Simulation summary

Formula & Space group & Case & Method & Remark & Result & experiment \\
\hline
α-quartz SiO2 & P3121 & -1% biaxial strain in the (0001) plane & PBE & without LO-TO splitting & highest zone-center phonon 1126 cm⁻¹ & unstrained SiO2 (P3221): highest zone-centre phonon = 1157 cm⁻¹ (1.5 K, infrared reflectivity fit) \\
rhombohedral lead cadmium tin telluride (PbCdSnTe$_{4}$) & No. 160 & - & PBEsol & - & theoretical band gap 0.0 eV & - \\
tetragonal tantalum niobium carbide (TaNb$_{2}$C$_{3}$) & No. 139 & - & PET-OMAD-S (machine-learned potential) & - & lowest optical phonon at the zone centre (negative if imaginary) 112.2 cm⁻¹ & - \\
rhombohedral cobalt tin sulfide (Co$_{3}$Sn$_{2}$S$_{2}$) & No. 166 & spins ferromagnetic & PBE+D2 & - & magnetic moment 0.1 μB per atom & Co3Sn2S2 (shandite, R-3m): saturation moment per atom = 0.12 μB (single crystal, 5 K, VSM hysteresis loop with fit) \\
cubic Y$_{2}$O$_{3}$ & No. 206 & - & PBE & - & Poisson's ratio (Hill average) 0.303; longitudinal speed of sound in a polycrystal 6.686 km/s; transverse speed of sound in a polycrystal 3.556 km/s; elastic Debye temperature 478.3 K & Poisson's ratio = 0.298 (293 K), longitudinal speed of sound = 6.66 km/s (cubic, polycrystal, 298 K, resonance), transverse speed of sound = 3.712 km/s (polycrystal, 99.7% dense, ultrasonic), Debye temperature = 460 K (approximate) \\
InGaN2 & R3m & - & LDA & - & volume 13 Å³ per atom & - \\
In$_{2}$TaNbP$_{4}$Cl$_{4}$ & - & two-dimensional (2D) nanosheet & PBE & doubtful & electron affinity 5.7 eV & - \\
orthorhombic ordered Hf$_{0.5}$Ti$_{0.5}$B & No. 26 & +1% uniaxial strain along [100] & PBEsol & - & longest distance from B to its first shell of neighbours 1.851 Å; mean transverse strain -0.161 % & - \\
VTi2Si6 & Fmmm & - & SevenNet-l3i5 (machine-learned potential) & - & shear modulus (Hill average) 38.30 GPa; Young's modulus (Hill average) 105.2 GPa & - \\
cubic scandium nitride (ScN) & No. 225 & on the lattice of TiN & PBE & - & density of states within about 0.2 eV of the Fermi level 0.038 states/eV per atom & - \\
α-quartz BeF2 & P3121 & +1.5% biaxial strain in the (0001) plane, other dimensions held & PBEsol & - & lowest optical phonon at the zone centre (negative if imaginary) 84.39 cm⁻¹; mean electronic relative permittivity 1.809; long-wavelength refractive index (mean over directions) 1.345; birefringence (extraordinary less ordinary index) 0.002 & unstrained BeF2 (amorphous): refractive index = 1.275 (visible light, printed wavelength doubtful) \\
tetragonal Sn$_{3}$SSe$_{2}$ & No. 139 & - & r2SCAN+rVV10 & doubtful: it includes the strain energy of another functional's geometry & formation energy -0.5 eV per atom & - \\
WC-type HfN & - & - & PET-OMAD-S (machine-learned potential) & - & shear modulus (Hill average) 135.6 GPa; Young's modulus (Hill average) 343.8 GPa; elastic constant C11 447.4 GPa; elastic constant C12 139.9 GPa; elastic constant C13 112.7 GPa; elastic constant C33 614.4 GPa & HfN (cubic, Fm-3m): shear modulus = 202 GPa; HfN (fcc, Fm-3m): Young's modulus = 530 GPa \\
Ge$_{4}$P$_{2}$BrCl & - & two-dimensional (2D) nanosheet & PBEsol & - & lattice constant a 3.701 Å; lattice constant b 4.428 Å; mean distance to the nearest neighbour 2.462 Å; height between the outermost atoms 8.325 Å; shortest distance from P to its first shell of neighbours 2.396 Å; longest distance from P to its first shell of neighbours 2.465 Å & - \\
monoclinic Hg$_{6}$Sn$_{2}$Se$_{7}$Te & No. 6 & - & LDA & - & formation energy -0.2 eV per atom & - \\
rock-salt AgCl & No. 225 & +2% biaxial strain in the (001) plane & GFN1-xTB (tight binding) & - & energy relative to the unstrained cell 5.440 meV/atom; mean in-plane stress, positive in tension 1.876 GPa & - \\
monoclinic ordered Ge$_{0.5}$Si$_{2.5}$N$_{4}$ & No. 6 & +1% uniaxial strain along [100] & PBE & - & hole mass (harmonic mean over directions) 1.114 m_e; energy relative to the unstrained cell 0.897 meV/atom; uniaxial stress, positive in tension 2.779 GPa & - \\
Mg2Si & Fm-3m & - & GW (G0W0@PBE) & - & theoretical band gap 0.5 eV & band gap = 0.77 eV (cubic) \\
hexagonal ordered Zr$_{0.5}$Ti$_{0.5}$As & No. 187 & P-6m2 order with 9% unlike pairs & LAK & - & density of states within about 0.4 eV of the Fermi level 0.403 states/eV per atom & - \\
In3Al2N2P3 & R3m & at 2.5 GPa & CHGNet 0.3.0 (machine-learned potential) & doubtful: it relaxed to a cell whose proportions differ from the given one's by over 8% & volume 19 Å³ per atom & - \\
tetragonal hafnium zirconium vanadium nitride (HfZrVN$_{3}$) & No. 107 & - & r2SCAN & - & density of states within about 0.2 eV of the Fermi level 0.333 states/eV per atom; spin polarisation near the Fermi level 37.15 % & - \\
trigonal ordered GaP$_{0.25}$As$_{0.75}$ & No. 156 & at 6 GPa & PET-OMat-S (machine-learned potential) & - & volume 21 Å³ per atom & - \\
monoclinic ordered Hg$_{0.5}$Zn$_{0.5}$S & No. 8 & +0.8% biaxial strain in the (001) plane & HSE06@PBE & - & theoretical smallest direct gap 1.457 eV & - \\
HfTiS$_{2}$Se$_{2}$ & - & two-dimensional (2D) nanosheet, +2.4% uniaxial strain along a shortest lattice vector, other dimensions held & r2SCAN & - & electron affinity 5.4 eV & - \\
orthorhombic ordered Ta$_{0.5}$Nb$_{0.5}$P & No. 25 & - & SCAN & - & formation energy -1.0 eV per atom & - \\
hexagonal LuCuSn intermetallic & No. 186 & - & SCAN & - & density of states within about 0.2 eV of the Fermi level 0.137 states/eV per atom & - \\
tetragonal tungsten rhenium oxide (WReO$_{6}$) & No. 123 & - & LDA & doubtful & formation energy -2.2 eV per atom & - \\
tetragonal AsGa$_{2}$AlN$_{4}$ & No. 115 & at 3 GPa & PBEsol & - & change in volume -1.849 % & - \\
monoclinic ordered Sn$_{0.25}$Ge$_{0.75}$Se & No. 6 & - & GW (G0W0@PBE) & - & theoretical band gap 0.8 eV & - \\
NaZn2In2 & I4/mmm & - & PET-OMat-S (machine-learned potential) & - & volume 23 Å³ per atom & - \\
rhombohedral Ga$_{2}$SeTe$_{2}$ & No. 166 & - & PBE+D3(BJ) & - & lattice constant a 3.970 Å; lattice constant c 26.62 Å; density 6.492 g/cm³; mean distance to the nearest neighbour 2.738 Å & - \\
α-Sn & Fd-3m & at 4 GPa & LDA & - & density of states at the Fermi level 0.038 states/eV per atom & - \\